Computed values

formula & symmetry & case & measured & method & volume [Å^3/atom] \\
\hline
cubic rubidium triiodoplumbate & Pm$\bar{3}$m & - & - & SevenNet-0 (machine-learned potential) & 51.9 \\
tetragonal CuInO & P4$_{3}$22 & at 1.5 GPa & - & MACE-MPA-0 (machine-learned potential) & 17.1 \\
monoclinic SrRuO$_{3}$ (monostrontium ruthenate) & C2/m & - & SrRuO3 (Pnma): volume 12.08 Å³/atom (diffraction) & GGA-PBE & 13.1 \\
VAl2P3O12 & C2 & - & - & PBE+U & 14.2 \\
trigonal Co$_{2}$RuSi$_{6}$ & P$\bar{3}$m1 & - & - & GGA-PBEsol & 13.2 \\
trigonal C$_{4}$Cs$_{4}$CuRh & P$\bar{3}$m1 & - & - & PET-OMat-S (machine-learned potential) & 29.3 \\
trigonal BaHgSb$_{2}$Sr & P3m1 & - & - & GGA-PBEsol & 34.5 \\
monoclinic HgMgS$_{2}$Se$_{2}$Sn & C2 & - & - & PET-OMAD-S (machine-learned potential) & 26.6 \\
hexagonal WN (tungsten mononitride) & P6$_{3}$mc & - & WN (P-6m2): volume 10.23 Å³/atom (diffraction) & PET-MAD-S 1.6 (machine-learned potential) & 11.8 \\
monoclinic ordered Hf$_{0.25}$Ti$_{0.75}$O$_{2}$ & Pm & -2% biaxial strain in the (001) plane & - & PET-OMAD-S (machine-learned potential) & 17.1 \\
trigonal F$_{6}$InSc & P$\bar{3}$m1 & - & - & PET-MAD-S 1.6 (machine-learned potential) & 12.4 \\
cubic barium zirconium oxide & Pm$\bar{3}$m & - & volume 14.73 Å³/atom (diffraction) & GGA-PBEsol & 14.6 \\
BiCuSO & P4/nmm & - & - & DFT-LDA & 15.3 \\
Ag3Cu4Al3 & P3m1 & +1.5% biaxial strain in the (0001) plane & - & GGA-PBEsol & 14.4 \\
monoclinic GeN$_{4}$Si$_{2}$ & Pm & - & - & PET-MAD-S 1.6 (machine-learned potential) & 11.0 \\
51R-SiC & R3m & - & volume 10.34 Å³/atom (51-layer polytype, diffraction) & MEAM (force field) & 10.4 \\
orthorhombic CuGe$_{2}$Pt & Pnnm & - & - & PET-OMat-S (machine-learned potential) & 16.8 \\
In4GeO8 & C2/m & - & - & MACE-MPA-0 (machine-learned potential) & 14.1 \\
cubic bismuth(III) fluoride & - & - & volume 12.09 Å³/atom (295 K, diffraction) & DFT-LDA & 11.0 \\
orthorhombic Co$_{3}$Ni$_{2}$Ru & Pmmm & - & - & MACE-MPA-0 (machine-learned potential) & 11.6 \\
monoclinic CHf$_{2}$N & Pm & - & - & CHGNet 0.3.0 (machine-learned potential) & 12.1 \\
α-aluminium & - & -1% uniaxial strain along [111] & unstrained Al (Fm-3m): volume 16.60 Å³/atom (diffraction) & GGA-PBEsol & 16.1 \\
orthorhombic CrHfZr$_{2}$ & Pmmm & -1% biaxial strain in the (010) plane & - & MACE-MPA-0 (machine-learned potential) & 20.5 \\
BiAlO3 & R3m & at 2.5 GPa & - & GGA-PBE & 11.2 \\